Calculated properties

Compound, Symmetry, Functional, Result, experiment
LaY5Te4, R-3m, r2SCAN+rVV10, E_form -1.18 eV per atom, -
indium(III) sulfide, "R-3m, No. 166", r²SCAN, cell volume per atom 23.4 Å³ per atom, In2S3 (R-3c): volume 21.83 Å³/atom (diffraction)